Computed values

* GdSb (Fm-3m), neutral Gd interstitial, 32-atom cell: r2SCAN M$_{tot}$ per cell 121 Bohr magnetons, maximum site-projected spin moment 7.207 Bohr magnetons
* columbite-type tin(IV) oxide, F$_{O}$, x_F = 6.25%: BLYP+D3 computed largest spacing between adjacent energy levels near the Fermi level 0.703 eV, computed energy gap between occupied and unoccupied states 0.000 eV; vs experimental value: SnO2 (Pbcn): band gap = 3.74 eV (film, optical transmission)
* ordered Al$_{1.5}$Ga$_{0.5}$O$_{3}$ (#146), W$_{Al}$ (site 3 of 3), site fraction 1/12: PBEsol M$_{tot}$ per cell 3.001 Bohr magnetons, maximum site-projected spin moment 2.169 Bohr magnetons
* NbHfCN (#160): MACE-MPA-0 (machine-learned potential) formation energy per atom -1.1 eV atom⁻¹
* VTaN$_{2}$ (#174): PBEsol volume 10 A^3/atom
* TiGeSi2N4O2 (P1): PBE volume 14 A^3/atom
* ordered MoSe$_{1.75}$Te$_{0.25}$ (#156): PBE+D3(BJ) computed largest spacing between adjacent energy levels near the Fermi level 0.514 eV, computed energy gap between occupied and unoccupied states 0.514 eV
* Al$_{2}$BN$_{3}$ (#38): LDA (remark: doubtful: it includes the strain energy of another functional's geometry) formation energy per atom -1.2 eV atom⁻¹
* niobium(IV) selenide (#194), sheet, 1 monolayer: PBE+D3(BJ) vacuum work function 5.5 eV; vs experimental value: NbSe2 (P63/mmc): work function = 5.9 eV
* AgPS$_{3}$(110) (#12), thickness t = 22.6 Å: MACE-MPA-0 (machine-learned potential) surface energy γ 0.0 J/m^2
* MgZn2Te3 (P3m1), neutral Zn vacancy (site 1 of 2), 24-atom cell, from the pure elements: MACE-MPA-0+D3(BJ) (machine-learned potential) E$_{form}$ 2.0 eV
* β-trigermanium tetranitride(0001) (#176), thickness t = 6.2 Å: PBEsol electron affinity (EA) 5.0 eV
* Ga2TeSe (P3m1), sheet, 2 layers: PBEsol+D3(BJ) cleavage energy E$_{cl}$ 0.5 J/m^2
* SnPtS2Se2 (Pm), neutral S vacancy (next to 1 Pt and 2 Sn), 24-atom cell, from the pure elements: r2SCAN+rVV10 E$_{form}$ 2.1 eV
* zinc tin trioxide(100) (#12), thickness t = 6.3 Å: PBE ionization potential (IP) 6.2 eV
* AgMo(010) (#11), thickness t = 8.2 Å: r2SCAN+SOC vacuum work function 4.4 eV
* Sn3Ge2SiN8 (Pm), Sb substituting for Sn (site 3 of 3), 1 in 9: PET-OMat-S (machine-learned potential) substitution energy 1.4 eV
* cobalt distannide(101) (#140), thickness t = 6.2 Å: PBE vacuum work function 4.2 eV
* A15 GaNb$_{3}$, neutral V$_{Nb}$, 32-atom host supercell: PBE average nearest-neighbor outward relaxation at the defect site 0.006 Å, largest atomic shift in the host crystal 0.197 Å
* CoRh(010) (#38), thickness t = 3.7 Å: PBEsol spin polarisation in the vicinity of the Fermi level -29.41 %, maximum site-projected spin moment 1.940 Bohr magnetons
* Cd8S5Se3 (P3m1), Cl substituting for S (site 3 of 5), 1 in 15: SevenNet-0+D3(BJ) (machine-learned potential) substitution energy -0.4 eV
* Ge$_{2}$BiSbTe$_{5}$(010) (#8), thickness t = 12.1 Å: PBE (remark: doubtful: it includes the strain energy of another functional's geometry) surface energy γ 0.2 J/m^2
* ordered Sn$_{0.25}$Si$_{0.75}$C (#215), P$_{Sn}$, site fraction 1/4: PBE0 computed largest spacing between adjacent energy levels near the Fermi level 2.254 eV, computed energy gap between occupied and unoccupied states 0.000 eV
* ordered ZnS$_{0.5}$Te$_{0.5}$(11$\bar{2}$0) (#160), thickness t = 4.0 Å: PBE ionization potential (IP) 5.7 eV
* Zr$_{2}$CN (#123), neutral C$_{i}$, 32-atom host supercell: PBEsol DOS near E$_{F}$ (about ±0.4 eV) 0.256 states/eV per atom
* Al$_{3}$CuCo(11$\bar{2}$0) (#156), thickness t = 6.1 Å: optB86b-vdW DOS near E$_{F}$ (about ±0.2 eV) 0.561 states/eV per atom
* α-quartz SiO2 (P3221): PBE cell parameter a 5.025 Å, lattice parameter c 5.519 Å, ρ$_{calc}$ 2.480 g cm⁻³, nearest-neighbor distance averaged over all atoms 1.636 Å, shortest interatomic distance 1.636 Å; vs experimental value: a = 4.9, c = 5.4 Å (quartz, single crystal), density = 2.6 g/cm³ (quartz, citrine variety)
* GeSi$_{2}$(001) (#12), slab thickness 19.2 Å, H-passivated: vdW-DF-cx computed band gap 0.8 eV
* PtCuAl3 (P3m1), (11-20) surface, 6.4 Å film: LDA DOS near E$_{F}$ (about ±0.2 eV) 0.336 states/eV per atom
* Li$_{3}$SbSe$_{3}$ (#148): PET-OMat-S (machine-learned potential) incompressibility 24 GPa
* CdI2-type hafnium(IV) selenide, sheet, 4-layer: SevenNet-0+D3(BJ) (machine-learned potential) cleavage energy E$_{cl}$ 0.5 J/m^2
* palladium monosilicide(001) (#198), thickness t = 9.8 Å: PBE vacuum work function 4.6 eV